Computed values

Calculations on Sn4Se7S (space group R3m) with PET-OMat-S (machine-learned potential) yield a mean atomic volume of 27 Å³ per atom.
With GGA-PBE, we obtain for KNaTaNbO6 (space group Pmmm) a mean atomic volume of 13 Å³ per atom.
Calculations on intermetallic TaPtAl2 (space group I4/mmm) with GGA-PBE yield a mean atomic volume of 16 Å³ per atom.
With GGA-PBE, we obtain for TiNbGe2Si2 (space group C2) a mean atomic volume of 15 Å³ per atom.
With MACE-MPA-0 (machine-learned potential), we obtain for LuScSiGeO7 (space group P1) a mean atomic volume of 13 Å³ per atom.
Calculations on VRuO4 (vanadium ruthenium oxide) (space group Cmmm) with PET-MAD-S 1.6 (machine-learned potential) yield a mean atomic volume of 10 Å³ per atom.
Calculations on Ta2NbC3 (tantalum niobium carbide) (space group C2/m) with r²SCAN yield a mean atomic volume of 11 Å³ per atom.
With GGA-PBE, we obtain for Pd5Pt3Ge4Si4 (space group Cm) a mean atomic volume of 16 Å³ per atom.
Experimentally, CoSi2 (Fm-3m) has a volume of 12.87 Å³/atom (diffraction). Calculations on CaF2-type cobalt disilicide with r²SCAN yield a mean atomic volume of 13 Å³ per atom.
Calculations on LaAu (space group Cmcm) with revPBE yield a mean atomic volume of 28 Å³ per atom.
Calculations on Te2MoO9 (space group P-3m1) with PET-OMat-S (machine-learned potential) yield a mean atomic volume of 14 Å³ per atom.
In experiments on Na6PbO5 (I4mm), the volume is 13.72 Å³/atom (diffraction). Calculations on Na6PbO5 (sodium lead oxide) (space group I4mm) with GGA-PBE yield a mean atomic volume of 14 Å³ per atom.
Calculations on WTiC2 (tungsten titanium carbide) (space group R-3m) with PET-OMat-S (machine-learned potential) yield a mean atomic volume of 10 Å³ per atom.
Calculations on YSc3In2N6 (yttrium scandium indium nitride) (space group Pmmm) with MACE-MPA-0 (machine-learned potential) yield a mean atomic volume of 13 Å³ per atom.
Calculations on SrCaTi2O6 (strontium calcium titanium oxide) (space group I-42m) with GGA-PBEsol yield a mean atomic volume of 11 Å³ per atom.
With PET-MAD-S 1.6 (machine-learned potential), we obtain for Bi2Sb2Se3Te3 (space group Cm) a mean atomic volume of 32 Å³ per atom.